Simulation summary

When AlGa$_2$As$_3$ (P3m1, no. 156) is calculated with GFN1-xTB (tight binding), the volume is 23.2 Å³ per atom.
We ran MACE-MPA-0 (machine-learned potential) on Hf$_3$SnPb$_2$O$_9$ (P4/mmm, no. 123) and found that its volume is 14.3 Å³ per atom.
When InSb (indium(III) antimonide) is calculated with PBE, the volume is 36.5 Å³ per atom. In experiments on it, the volume is 33.98 Å³/atom (diffraction).
We ran PBE on Mo3Mn3B4 (Pm) and found that its volume is 10.2 Å³ per atom.
We ran vdW-DF2 on ordered SrHf$_{0.5}$Ti$_{0.5}$O$_3$ (I4/m, no. 87) (-1% biaxial strain in the (001) plane) and found that its volume is 13.4 Å³ per atom.
When NbC (P-6m2) is calculated with PBEsol, the volume is 11.3 Å³ per atom. When NbC (Fm-3m) is measured, the volume is 11.16 Å³/atom (diffraction).
We ran PET-OMat-S (machine-learned potential) on layered perovskite MoSr$_2$O$_4$ and found that its volume is 14.9 Å³ per atom.
We ran PET-OMAD-S (machine-learned potential) on ordered MgS$_{0.5}$Se$_{0.5}$ (Cm, no. 8) and found that its volume is 24.3 Å³ per atom.
When FeNi$_3$ (R$\bar{3}$m, no. 166) (-1.5% biaxial strain in the (0001) plane) is calculated with PBEsol, the volume is 10.3 Å³ per atom. In experiments on unstrained FeNi3 (Pm-3m), the volume is 11.14 Å³/atom (diffraction).
When Zn$_6$MoV (P4/mmm, no. 123) (+1.6% biaxial strain in the (100) plane) is calculated with PET-MAD-S 1.6 (machine-learned potential), the volume is 13.9 Å³ per atom.
When Si (silicon) (Pm$\bar{3}$m, no. 221) is calculated with r²SCAN, the volume is 16.1 Å³ per atom. In experiments on Si (Fd-3m), the volume is 20.02 Å³/atom (298 K, diffraction).
When VAl (P4/mmm) is calculated with PBE, the volume is 14.3 Å³ per atom.
When ordered Hg$_{0.25}$Mg$_{0.75}$S$_{0.5}$Se$_{0.5}$ (P3m1, no. 156) (-1% biaxial strain in the (11-20) plane) is calculated with LDA, the volume is 24.7 Å³ per atom.
When NbTiCN (P4/mmm, no. 123) is calculated with LDA, the volume is 10.0 Å³ per atom.
We ran PBEsol on ordered CdS$_{0.25}$Se$_{0.25}$Te$_{0.5}$ (Pm, no. 6) (-1.5% biaxial strain in the (001) plane) and found that its volume is 29.7 Å³ per atom.
We ran SevenNet-0+D3(BJ) (machine-learned potential) on Mg2Zn3CdO6 (Cm) (-1.5% uniaxial strain along [010]) and found that its volume is 12.7 Å³ per atom.
We ran PBEsol on Li$_2$GeO$_3$ (lithium metagermanate) (Cmc2$_1$, no. 36) (-1.6% biaxial strain in the (001) plane) and found that its volume is 10.4 Å³ per atom. Measurements on unstrained Li2GeO3 (Cmc21) find a volume of 10.66 Å³/atom (diffraction).
We ran PET-OMAD-S (machine-learned potential) on hexagonal molybdenum phosphide (-0.8% uniaxial strain along [0001]) and found that its volume is 14.1 Å³ per atom. In the lab, unstrained MoP (P-6m2) shows a volume of 14.35 Å³/atom (diffraction).
We ran PET-OMAD-S (machine-learned potential) on Al$_2$GaP$_3$ (C222$_1$, no. 20) and found that its volume is 20.4 Å³ per atom.
We ran PBE on Al$_3$P$_2$As (P3m1, no. 156) (+1.5% uniaxial strain along [1-100]) and found that its volume is 21.9 Å³ per atom.
When Ni$_{17}$Sc$_2$C$_3$ (R$\bar{3}$m, no. 166) is calculated with PBE, the volume is 11.3 Å³ per atom.
We ran LAK on ordered AlAs$_{0.75}$Sb$_{0.25}$ (Pmm2, no. 25) and found that its volume is 25.2 Å³ per atom.
We ran PBEsol on Pd3PtGe2Ga2 (Pm) and found that its volume is 15.6 Å³ per atom.
We ran MACE-MPA-0 (machine-learned potential) on Li$_3$PS$_4$ (lithium orthothiophosphate) (I$\bar{4}$2m, no. 121) (+0.75% biaxial strain in the (110) plane) and found that its volume is 19.9 Å³ per atom.